Computed values

* orthorhombic C₂HCl₅ in Pnma, no. 62: MACE-MPA-0+D3(BJ) (machine-learned potential) cell volume per atom 21.7 Å3/atom
* orthorhombic Mg1 S1 Te3 Zn3 in Amm2, no. 38, +1% uniaxial deformation along [100]: DFT-HSE06 theoretical direct band gap 1.429 eV, hole effective mass m_h* harmonically averaged over directions 0.330 mₑ, strain energy 0.419 meV/atom, σ (uniaxial, tension positive) 0.550 GPa
* orthorhombic B2 Ga1 In4 P7 in Imm2, no. 44, biaxial ε_∥ = +3%, (010) plane: DFT-PBEsol median optical excitation energy 3.733 eV, strain energy 15.84 meV/atom, average in-plane stress (σ_xx + σ_yy)/2 (tensile > 0) 4.172 GPa
* tetragonal Cd3 Pt1 in I4/mmm, no. 139: DFT-PBEsol cell volume per atom 18.0 Å3/atom
* tetragonal As2 Cu1 Mn1 Y1 in I4̄m2, no. 119: DFT-PBEsol (remark: not the ground state) magnetization M 0.60 μB per atom
* trigonal Au1 In1 Ni2 Sn4 in P3̄m1, no. 164, (112̄0) plane strained biaxially by +1%, remaining dimensions unchanged: r2SCAN+SOC density of states within about 0.2 eV of the Fermi energy 0.414 states/eV per atom
* monoclinic Ba1 O8 V3 in C2/m, no. 12: BEEF-vdW density of states within about 0.4 eV of the Fermi energy 0.279 states/eV per atom, spin polarization P close to the Fermi level 91.75 %, largest single-site spin moment (m_max) 0.874 μ_B
* Ga2BN3 in Imm2, at 2.5 GPa: GAM electron band mass 0.27 mₑ
* Sr6Ga2O in Fm-3m: WC density of states within about 0.2 eV of the Fermi energy 1.267 states/eV per atom
* cotunnite hafnia, -1% uniaxial deformation along [010]: DFT-HSE06 theoretical bandgap 4.81 eV; vs expt.: unstrained HfO2 (phase not stated): band gap = 5.68 eV
* monoclinic C₆H₃Cl₃ in C2/c, no. 15: M06-2X theoretical bandgap 7.26 eV
* monoclinic Ta1 Ti4 V2 W2 in C2/m, no. 12: DFT-PBEsol compression modulus 172 GPa
* monoclinic sodium bismuth sulfide in Pm, no. 6: DFT-HSE06 theoretical bandgap 1.79 eV; vs expt.: NaBiS2 (alloy, Fm-3m): band gap = 1.4 eV (nanostructure, optical absorption)
* tetragonal Ge2 Pt2 Y1 in P4/nmm, no. 129, 9 GPa: DFT-PBEsol ΔV/V_0 -6.028 %
* monoclinic Bi2 Cl8 Hg3 S2 in C2/m, no. 12, biaxial ε_∥ = +0.8%, (100) plane: DFT (LDA) (remark: doubtful) hole effective mass m_h* harmonically averaged over directions 3.284 mₑ
* rhombohedral B2 Ba2 Ca1 O6 in R3̄m, no. 166: DFT-r2SCAN cell volume per atom 13.9 Å3/atom; vs expt.: B2 Ba2 Ca1 O6 (C2/m): volume = 13.76 Å³/atom (diffraction)
* monoclinic As8 Ga3 In5 in C2/m, no. 12: SevenNet-0 (machine-learned potential) cell volume per atom 22.0 Å3/atom
* monoclinic Cu3 Ni1 Pt2 in C2/m, no. 12: DFT-r2SCAN cell volume per atom 12.7 Å3/atom
* rhombohedral Al4 As3 Sb1 in R3m, no. 160, -2% uniaxial deformation along [0001]: HSEsol electron band mass 0.31 mₑ
* KRbLiHgF6 in I-4m2: DFT-PBEsol theoretical bandgap 0.00 eV
* cubic P1 Pd1 Ru1 in F4̄3m, no. 216: PET-OMat-S (machine-learned potential) polycrystalline longitudinal elastic wave velocity v_l 5.873 km/s, shear sound speed (polycrystalline) 2.974 km/s, Debye temperature derived from elastic moduli 406.2 K
* orthorhombic Ge1 Hg1 Li2 S2 Se2 in Fmm2, no. 42, biaxial ε_∥ = -1%, (001) plane: GW (G0W0@HSE06) theoretical direct band gap 2.873 eV
* Ba2GaFe3O8 in P3: MACE-MPA-0+D3(BJ) (machine-learned potential) (remark: not the ground state) cell volume per atom 17.0 Å3/atom
* tetragonal Cu1 In1 Pd2 in P4/mmm, no. 123: MACE-MPA-0 (machine-learned potential) cell volume per atom 15.8 Å3/atom
* monoclinic SBN50 in P2/m, no. 10, biaxial ε_∥ = +2.4%, (100) plane: DFT-r2SCAN average in-plane stress (σ_xx + σ_yy)/2 (tensile > 0) 4.277 GPa
* monoclinic Ge1 Pb4 Sn1 in Cm, no. 8, -1% uniaxial deformation along [010]: DFT-r2SCAN cell volume per atom 37.2 Å3/atom
* orthorhombic Cu1 Na2 S4 Sb1 in Amm2, no. 38, biaxial ε_∥ = -1.5%, (001) plane: PBEsol+DMFT maximum PM-phase persistent d-shell moment 0.062 μ_B, maximum short-time (τ = 0) d-shell moment 0.432 μ_B, quasiparticle mass renormalisation 1.022
* hexagonal Cr1 Mo1 N4 Ta2 in P6̄m2, no. 187: DFT-PBEsol compression modulus 356 GPa
* triclinic C₃₀H₂₀ in P1̄, no. 2, 1 GPa: HSE06+D3 cell volume per atom 9.1 Å3/atom
* MnNi2Al in P4/mmm: WC magnetization M 1.05 μB per atom
* monoclinic Fe1 Pt1 Sb6 in C2/m, no. 12: DFT-r2SCAN cell volume per atom 24.6 Å3/atom
* monoclinic Br1 H3 Li1 N1 in P2₁, no. 4, lattice fixed to that of LiH₃NI: r2SCAN+D3(BJ) electron band mass 0.47 mₑ